Calculated properties

Calculations on zincblende beryllium sulphide (F-43m, no. 216) (+1.5% biaxial strain in the (001) plane) with DD-r2SCANH yield a theoretical smallest direct gap of 7.437 eV. Calculations on Cd4Mg2S3Se3 (P3m1, no. 156) (+1% biaxial strain in the (0001) plane) with HSE06 yield a theoretical smallest direct gap of 2.068 eV. With HSE06, we obtain for BiYO4 (I41/amd, no. 141) a theoretical smallest direct gap of 2.546 eV. Calculations on beta-cuprous mercuric iodide (-1.5% uniaxial strain along [001]) with PBEsol+D3(BJ) yield a theoretical smallest direct gap of 0.742 eV. Experiment gives Cu2HgI4 (I-42m) a band gap of 1.96 eV (film, optical measurement). With DD-RSH-CAM, we obtain for GaAlBaSe4 (Ama2, no. 40) (+1.5% uniaxial strain along [001]) a theoretical smallest direct gap of 4.093 eV. Calculations on Cu2SrBaS2F2 (P4mm, no. 99) (+3.6% shear strain between [110] and [001]) with DD-r2SCANH yield a theoretical smallest direct gap of 3.492 eV. With HSE06+D3, we obtain for oxygen (O) (Cmcm, no. 63) a theoretical smallest direct gap of 2.277 eV. With rev-vdW-DF2, we obtain for Y3Cu3SeS5 (P31m, no. 157) a theoretical smallest direct gap of 0.637 eV. With HSE06, we obtain for calcia (CaO) (F-43m, no. 216) a theoretical smallest direct gap of 5.181 eV. In the lab, CaO (phase not stated) shows a smallest direct gap of 6.88 eV (2 K, at X). Calculations on Ga2SiS (I-42d, no. 122) (-1% uniaxial strain along [100]) with DD-RSH-CAM yield a theoretical smallest direct gap of 2.251 eV. Calculations on Sb4Se3 (Pnma, no. 62) (at 1.5 GPa) with HSE06+D3(BJ) yield a theoretical smallest direct gap of 1.450 eV. With r²SCAN, we obtain for Mg2CaH6 (P4/mmm, no. 123) (+2.4% biaxial strain in the (110) plane, other dimensions held) a theoretical smallest direct gap of 2.916 eV.